DFT results

1. SrB2S4 (space group R-3): r2SCAN volume 22.6 Å³/atom; vs experiment: volume 21.93 Å³/atom (diffraction)
2. HfZrTi₂As₂ (space group I4mm, no. 107): r2SCAN formation enthalpy -1.04 eV/atom
3. Tl3AsSe4 (space group Pnma), (010) surface: r2SCAN+rVV10 semilocal electron affinity χ = E_vac − EC 3.89 eV, ionisation energy I at the semilocal level 4.82 eV
4. spinel Y₂CdS₄: HSE06 calculated E_gap 2.11 eV
5. Zr₃PSe₃ (space group P2₁/m, no. 11): r2SCAN magnetic moment per atom 0.00 μB/atom
6. NaWO₂(AsO₄) (space group Pna2₁, no. 33): r2SCAN volume 12.4 Å³/atom
7. Mo₂O₃ (space group P4/mbm, no. 127), (210) surface plane: r2SCAN surface energy 0.64 J/m2
8. chalcopyrite MgGeAs₂, (110) surface plane: r2SCAN r²SCAN adsorption energy E_ads of molecularly adsorbed CH₄ -0.13 eV
9. ScInS₃ (space group I4₁/amd, no. 141): r2SCAN density 3.63 g cm⁻³, E_hull (compound itself excluded from the hull) 29 meV atom⁻¹, energy of cohesion 4.51 eV/atom
10. PaSc₃ (space group P6₃/mmc, no. 194), ISPIN = 1: r2SCAN formation enthalpy 0.20 eV/atom
11. La₃CoGe₃ (space group Imm2, no. 44): r2SCAN bulk elastic modulus 67 GPa
12. Nb₃Ru₄Zn (space group P4/mmm, no. 123), (113) surface plane: r2SCAN work function φ 4.17 eV
13. Pt₅ZnAs (space group P4/mmm, no. 123): r2SCAN magnetic moment per atom 0.00 μB/atom
14. Ti₂PTe₂ (space group R3̄m, no. 166): r2SCAN+D4 exfoliation energy per unit area 18.11 meV Å⁻²
15. EuAuHg₂ (space group Cmcm, no. 63), (010) surface plane: r2SCAN surface energy 0.45 J/m2
16. SbAsSe3 (space group Pnma): r2SCAN shear modulus μ 12 GPa, Young modulus 31 GPa
17. Fe4Ni15Sn (space group P4/mmm): r2SCAN volume 11.2 Å³/atom
18. cubic BaTiO₃: r2SCAN formation enthalpy -3.41 eV/atom; vs experiment: BaTiO3 (P4mm): formation enthalpy -1660 kJ/mol, or -3.441 eV/atom (298 K, Barin's thermochemical tables)
19. GdFeNi4 (space group Cmmm), (010) surface: r2SCAN surface energy 2.06 J/m2
20. CaTe₂O₅ (space group P2₁/c, no. 14): DD-r2SCANH with spin-orbit coupling DD-r²SCANH Eg(min. direct) − Eg(fundamental) 0.11 eV
21. CaAg3In2 (space group C2/m): r2SCAN density 7.47 g cm⁻³, E_hull (compound itself excluded from the hull) 35 meV atom⁻¹, energy of cohesion 2.84 eV/atom, electronic density of states at the Fermi level N(EF) 0.35 per eV per atom
22. CuMg₁₇Zn₉O₂₇ (space group Cm, no. 8): r2SCAN formation enthalpy -2.40 eV/atom
23. Cu₂ZnSiTeSe₃ (space group P1, no. 1), neutral Zn monovacancy, Zn-rich regime: r2SCAN formation enthalpy 1.50 eV
24. Sc₃ZrN₃ (space group I4̄3m, no. 217): revTPSS volume 13.3 Å³/atom
25. Cs₂SnAs₂Se₉ (space group P2₁, no. 4): DD-r2SCANH with spin-orbit coupling calculated E_gap 1.76 eV; vs experiment: Cs2SnAs2Se9 (monoclinic): band gap 1.45 eV
26. K₄UO₅ (space group P1̄, no. 2): HSE06 calculated direct band gap 4.08 eV
27. Hf₂TcPd (space group Fm3̄m, no. 225): r2SCAN+rVV10 formation enthalpy -0.63 eV/atom
28. LaScCu4 (space group P6/mmm): r2SCAN+rVV10 density 6.84 g cm⁻³, E_hull (compound itself excluded from the hull) 11 meV atom⁻¹, energy of cohesion 4.36 eV/atom, electronic density of states at the Fermi level N(EF) 0.59 per eV per atom
29. Y7Sn3C2 (space group I4/mmm): r2SCAN+rVV10 shear modulus μ 51 GPa, Young modulus 127 GPa
30. NiSnF₄ (space group P1̄, no. 2): r2SCAN+U elongation of the Wulff shape 1.33, particle flatness (Wulff model) 2, percentage of total facet area from the dominant form in the equilibrium morphology 50 %, average surface energy of the equilibrium crystal shape 0.29 J/m2, formation energy E_f of 5 nm NPs -2.306 eV/atom, sphericity of the equilibrium crystal shape 0.79
31. Sr(N3)2 (space group Fddd), neutral N vacancy: r2SCAN change in net spin moment caused by a single vacancy 1 Bohr magnetons
32. Sr₃Al₂O₆ (space group P2₁/c, no. 14), (001) surface plane: band alignment in G0W0 (on r2SCAN's bands) (remark: the crystal distorts in a learned potential) G₀W₀ ionization energy (IE) of the lowest-energy facet 5.54 eV, one-shot GW electron affinity at the most stable facet 0.12 eV